compound & space group & case & method & remark & result & measured \\
\hline
CaMnBi$_2$ & P4/nmm, No. 129 & - & DFT (PBE) & not the ground state & average volume per atom 27.5 Å³/atom & volume = 28.05 Å³/atom (diffraction) \\
AlN(10$\bar{1}$0) surface & - & slab thickness = 5.4 Å & DFT (LDA) & - & electron affinity 3.32 eV & AlN (P63mc): electron affinity = 1.9 eV \\